Simulation summary

PBEsol run on Sn2SbTe (space group P4/mmm) finished: ΔEf = -0.13 eV/atom
r2SCAN+rVV10 run on LiGeBO₄ (space group P6₃, hexagonal) finished: ΔEf = -2.20 eV/atom
r2SCAN+rVV10 run on defect chalcopyrite HgIn₂Te₄ finished: ΔEf = -0.38 eV/atom
r2SCAN+rVV10 run on Rb₂TeSe₂ (space group Imm2, orthorhombic) finished: ΔEf = -0.97 eV/atom
r²SCAN run on HfHg (space group P4/mmm, tetragonal) finished: ΔEf = -0.09 eV/atom
r2SCAN+rVV10 run on Mg3AsP (space group R-3) finished: ΔEf = -0.73 eV/atom
r²SCAN run on Ir₂ZnGe (space group Fm3̄m, cubic) finished: ΔEf = -0.20 eV/atom
r²SCAN run on corundum-type rhodium sesquioxide finished: ΔEf = -0.89 eV/atom [measured: Rh2O3 (phase not stated): formation enthalpy -382.39 kJ/mol (298 K)]
r2SCAN+D4 run on β-gallium oxide hydroxide (space group Pmn2₁, orthorhombic) finished: ΔEf = -1.75 eV/atom [measured: GaO(OH) (Pnma): formation enthalpy -705.1 kJ/mol (powder, from solubility measurements and heat-capacity entropy)]
r²SCAN run on Nb₆PbBi (space group Pm3̄, cubic) finished: ΔEf = -0.01 eV/atom
r²SCAN run on Zr₅Ti₃Ge₄O₂₄ (space group C2, monoclinic) finished: ΔEf = -2.95 eV/atom
r2SCAN+rVV10 run on Ba₂As (space group R3̄m, rhombohedral) finished: ΔEf = -1.08 eV/atom
PBEsol run on Mg₂Ti₃C₂O₃ (space group R3̄m, rhombohedral) finished: ΔEf = -2.04 eV/atom
r²SCAN run on L12-ordered AgAu₃ finished: ΔEf = -0.06 eV/atom
r2SCAN+U run on Zn₂CoMoO₆ (space group R3, rhombohedral) finished: ΔEf = -1.68 eV/atom
PBEsol run on Li₃PdH₄ (space group P6̄m2, hexagonal) finished: ΔEf = -0.34 eV/atom